* NiCu5 in No. 12: DFT (PBEsol) N(E) within ~0.2 eV of EF 0.419 states/eV per atom
* VW4Ge3Si7 in Cm, neutral Si vacancy (site 3 of 7), 30-atom cell, from the pure elements: DFT (PBEsol) formation energy E_f 2.72 eV
* IrNiSi2 in No. 25, neutral nickel-on-silicon antisite (Ni_Si) (next to 2 Ir, 4 Ni and 6 Si), 32-atom cell, chemical potentials of the pure elements: PET-OMat-S (machine-learned potential) formation energy E_f 0.91 eV
* Au2PbP2 in No. 63: DFT (PBE) unit-cell parameter a 3.306 angstrom, b-axis length 11.55 angstrom, cell parameter along the c axis 11.34 angstrom; vs expt.: a = 3.236, b = 11.371, c = 11.218 Å (X-ray diffraction, on the paper's own axes)
* alpha-GaGeTe, 2D sheet, 2-layer slab: PBE+D3(BJ) theoretical lowest direct bandgap 0.590 eV
* zinc-blende SiGe(1 1 0) in No. 216, 9.8 Å thick hydrogen-passivated film: HSE06@PBE ionization potential 4.81 eV
* TaNbSi, (11-20) slab, thickness ~8 Å, Ge replacing the outermost Si atoms: DFT (PBE) average distance from each atom to its closest neighbor 2.514 angstrom, vertical distance between the top and bottom atoms 7.626 angstrom, distance from a substituted site to the nearest host atom in the film 2.634 angstrom
* YGe2SbTe5 in No. 156, neutral vacant tellurium site (Va_Te) (next to 6 Ge), supercell size: 36 atoms: rev-vdW-DF2 mean outward relaxation of the nearest neighbours around the defect -0.092 angstrom, maximum change in position of a host atom 0.179 angstrom
* Cd2SSe in P3m1, Mg substituting for Cd (site 3 of 6), 1 in 18: DFT (PBEsol) unit-cell parameter a 4.208 angstrom, cell parameter along the c axis 20.62 angstrom, mean dopant-site bond length (CN = 4) 2.507 angstrom, per-atom volume change ΔV/V0 -0.476 %
* 4H-Ge, antimony substitutional (Sb_Ge) (site 1 of 2), on 1 of 32 sublattice sites: PET-OMAD-S (machine-learned potential) substitutional energy 0.63 eV
* Ge5Si11 in Pm, neutral Si vacancy (site 1 of 11), 32-atom cell, Si-rich: DFT (LDA) (remark: doubtful: it includes the strain energy of another functional's geometry) formation energy E_f 2.54 eV
* AlIn2N3 in No. 36: DFT (PBEsol) theoretical E_gap 0.95 eV
* AgPtGa8 in No. 21: DFT (PBEsol) average distance d_avg from Ag to the 8 nearest atoms 2.643 angstrom
* CoNiGe2(0 1 0) in No. 26, 11.9 Å thin film: DFT (LDA) N(E) within ~0.2 eV of EF 0.413 states/eV per atom
* HfZr3(11-20) in No. 187, 4.8 Å thin film: RPBE (remark: doubtful: it includes the strain energy of another functional's geometry) surface energy σ 1.51 J/m2
* SrAl4(1 0 0) in No. 139, 13.2 Å thin film: r²SCAN+D4 N(E) within ~0.2 eV of EF 0.267 states/eV per atom